Computed values

We ran optB86b-vdW on NaBiPd2F8 (I422) and found that its formation energy from the elements is -2.0 eV per atom.

When YSb3Te6 (P2_1/m) is calculated with r2SCAN+D4, the calculated Kane energy EP of the lowest direct interband transition is 0.07 eV.

We ran r2SCAN with the coupling to phonons on V8N (P4_2/mnm) and found that its Sommerfeld constant from r2SCAN with any spin-orbit coupling correction included is 33.47 mJ/(mol K²).

We ran r2SCAN+rVV10 on Sc4SiTe3 (P2/c) and found that its volume is 24 A^3/atom.

We ran r2SCAN+rVV10 on HfGe (Pnma) and found that its modulus of elasticity in shear is 76 GPa and its Young's modulus (Y) is 193 GPa.

When CuAl2Se3I (P1) (temperature: 300) is calculated with r²SCAN, the c-axis lattice thermal conductivity at 300 K from the Boltzmann transport equation with r2SCAN is 1.61 W m-1 K-1.

We ran Eliashberg theory (on r2SCAN's linear response, with PBEsol's spin-orbit correction) on ZrTaC2 (R-3m) and found that its Sommerfeld constant from r2SCAN with any spin-orbit coupling correction included is 4.09 mJ/(mol K²), its anisotropic Eliashberg Tc (r2SCAN, with any spin-orbit correction) is 4.6 K, its electron-phonon coupling constant is 0.592, its Tc from the isotropic Eliashberg equations using r2SCAN with any SOC correction applied is 4.4 K, its relative spread of the superconducting gap over the Fermi surface (r2SCAN, with any SOC correction) is 30 % and its defect-free London length λL calculated with r2SCAN, including the spin-orbit correction if any is 40 nm.

When a BaIn2Te4(010) slab (Cccm) is calculated with r²SCAN, the surface energy γ is 0.3 J/m2.

When Ba3ZnO4 (R-3c) is calculated with r²SCAN, the crystal density is 6.03 g/cc, the decomposition energy (negative if stable) is 27 meV atom⁻¹ and the E_coh is 4.87 eV per atom.

When Sr3UN4 (Fmm2) is calculated with HSE, the calculated direct band gap is 2.46 eV.

We ran r²SCAN on LiMnHfSe4 (Imma) (remark: without scattering by spins) and found that its lattice thermal conductivity κa at 300 K from r2SCAN BTE calculations is 1.49 W m-1 K-1, its lattice thermal conductivity along the b axis at 300 K (BTE, r2SCAN) is 2.15 W m-1 K-1, its c-axis lattice thermal conductivity at 300 K from the Boltzmann transport equation with r2SCAN is 1.04 W m-1 K-1, its isotopically pure average lattice thermal conductivity at 300 K (r2SCAN, BTE) is 1.57 W m-1 K-1 and its κL along the highest-κ direction at 300 K (r2SCAN, BTE) is 2.15 W m-1 K-1.

When TiV2N (P4/nmm) is calculated with linear response in LDA, the largest Stoner product is 0.81.

We ran PBE0 on Na3Sr2TaO6 (Fddd) and found that its calculated direct band gap is 6.15 eV, its crystal density is 5.06 g/cc and its decomposition energy (negative if stable) is 10 meV atom⁻¹.

We ran r2SCAN+rVV10 on Na3Cd11 (Immm) (wavelength: 950, thickness: 10) and found that its smallest eigenvalue of the plasma frequency tensor is 4.67 eV, its intermediate-to-maximum principal plasma frequency ratio is 0.86, its reflectivity at 950 nm is 79 %, its −ε′/ε″ (950 nm) is 0.95, its lightness in CIE L*a*b* colour space is 90 and its colour coordinate a* is 0.00.

We ran r2SCAN+U on BaCu4TiO(PO4)4 (P4212) and found that its volume is 12 A^3/atom. In the lab, it shows a volume of 12.16 Å³/atom (294 K, diffraction).

When AgSbTe (Pnma) (temperature: 300) is calculated with r2SCAN+rVV10, the proportion of heat-carrying phonon scattering due to four-phonon interactions in an r2SCAN BTE calculation at 300 K is 28.7 % and the cutoff MFP giving half of the total lattice thermal conductivity at 300 K by the BTE with the r2SCAN meta-GGA is 14.4 nm.

When Y3Co2B2N3 (I4/mmm) is calculated with r²SCAN, the compression modulus is 199 GPa.

When ordered In0.25Ga0.75Te (P6_3mc) is calculated with r2SCAN+rVV10, the κL along the highest-κ direction at 300 K (r2SCAN, BTE) is 11.80 W m-1 K-1.

When Cs2CdGeTe4 (I-42m) is calculated with r2SCAN+rVV10, the formation energy from the elements is -0.8 eV per atom.

We ran r²SCAN on Y4PtIn (F-43m) and found that its charge-current spin polarization Pj (majority spin positive) is 0.00 %, its lowest intraband plasma frequency over all polarization directions is 1.46 eV, its ħω_p (largest principal component) is 1.46 eV, its ρ0λ is 39.6 10⁻¹⁶ Ω m², its ρ0λ along the optimal transport axis is 39.6 10⁻¹⁶ Ω m² and its ρλ along the worst axis is 39.6 10⁻¹⁶ Ω m².

When BeZnSn2As4 (I-4) is calculated with r2SCAN's bands fitted to HSE06's (with spin-orbit coupling), the Eg of the adopted band structure in HSE06 with spin-orbit interaction is 1.10 eV.

We ran r²SCAN on SmRuGe (P4/nmm) (remark: 4f moments left out) and found that its net spin moment is 0.0 μ_B/atom.

We ran HSEsol on CdZn2Te3 (Cc) (remark: without LO-TO splitting) and found that its highest phonon wavenumber at q = 0 (without LO–TO splitting) is 186 cm^-1.

When ScZrRu2 (Fm-3m) is calculated with a learned potential, quasi-harmonic to first order, on a structure that the potential relaxed and DFT didn't, the axial thermal expansivity (1/c)(dc/dT) at 300 K from an ML potential is 7.1 ×10⁻⁶ K⁻¹.

When Sc3Mg4Al (I4/mmm) is calculated with r²SCAN, the crystal density is 2.43 g/cc, the E_coh is 2.87 eV per atom and the density of states at the Fermi energy is 0.553 per eV per atom.

When YbHg2 (P6/mmm) is calculated with r²SCAN, the volume is 24 A^3/atom. In the lab, YbHg2 (P-3m1) shows a volume of 24.45 Å³/atom (diffraction).

We ran phonons alone in r2SCAN, at 300 K on KRh2P2 (I4/mmm) and found that its r2SCAN electron mean free path at 300 K is 12.6 nm.

We ran r2SCAN+rVV10 on a Ca4TiN4(110) slab (P-1) and found that its surface energy γ is 1.3 J/m2.

When Sc5O (C2/c) is calculated with r2SCAN, with independent particles, the thin-film extinction coefficient (k) at λ = 193 nm is 1.66, the index of refraction of the film at 193 nm is 1.16 and the absorber thickness for OD = 3 at λ = 193 nm is 67 nm.

When Ga2V4O9 (P-3c1) is calculated with r2SCAN+rVV10, the net spin moment is 0.0 μ_B/atom.

We ran r²SCAN on Mn2Ni (Pnma) and found that its calculated electronic band gap is 0.0 eV.

When MgIn2SnO6 (R3) is calculated with r²SCAN, the compression modulus is 164 GPa.